{"compound": "trigonal Sn2CuAu", "space_group": "P-3m1, #164", "system": "biaxial ε∥ = +3%, (0001) plane", "method": "PET-OMat-S (machine-learned potential)", "V/N [Å3/atom]": 22.5}
{"compound": "tetragonal Ru2YP2", "space_group": "I4/mmm, #139", "method": "DFT-PBE", "V/N [Å3/atom]": 15.8}
{"compound": "trigonal Al2NAs", "space_group": "P3m1, #156", "method": "PBE+D3(BJ)", "V/N [Å3/atom]": 14.0}
{"compound": "hexagonal BiAgBa", "space_group": "P6_3/mmc, #194", "system": "at a pressure of 0.5 GPa", "method": "optB86b-vdW", "V/N [Å3/atom]": 32.1, "expt.": "BiAgBa (P63/mmc) at ambient pressure: volume 32.39 Å³/atom (diffraction)"}
{"compound": "W3VO8", "space_group": "Cmmm", "method": "DFT-PBE", "remark": "doubtful", "V/N [Å3/atom]": 11.0}
{"compound": "trigonal ordered Sn0.25Si0.75", "space_group": "P3m1, #156", "method": "PET-MAD-S 1.6 (machine-learned potential)", "V/N [Å3/atom]": 23.6}
{"compound": "cubic HgMoTa2", "space_group": "Fm-3m, #225", "system": "at a pressure of 12 GPa", "method": "PET-OMat-S (machine-learned potential)", "V/N [Å3/atom]": 17.1}
{"compound": "rocksalt KCl", "space_group": "Fm-3m, #225", "method": "DFT-PBEsol", "V/N [Å3/atom]": 30.7, "expt.": "volume 31.15 Å³/atom (diffraction)"}
{"compound": "fluorite CdF2", "space_group": "Fm-3m, #225", "method": "DFT-PBE", "V/N [Å3/atom]": 13.7, "expt.": "volume 13.03 Å³/atom (diffraction)"}
{"compound": "orthorhombic AlInZnO4", "space_group": "Imma, #74", "method": "DFT-r2SCAN", "V/N [Å3/atom]": 11.1}
{"compound": "tetragonal In4CuAu", "space_group": "I422, #97", "method": "PET-OMat-S (machine-learned potential)", "V/N [Å3/atom]": 21.8}
{"compound": "tetragonal Al2Ru", "space_group": "I4/mmm, #139", "method": "DFT-PBEsol", "V/N [Å3/atom]": 13.7}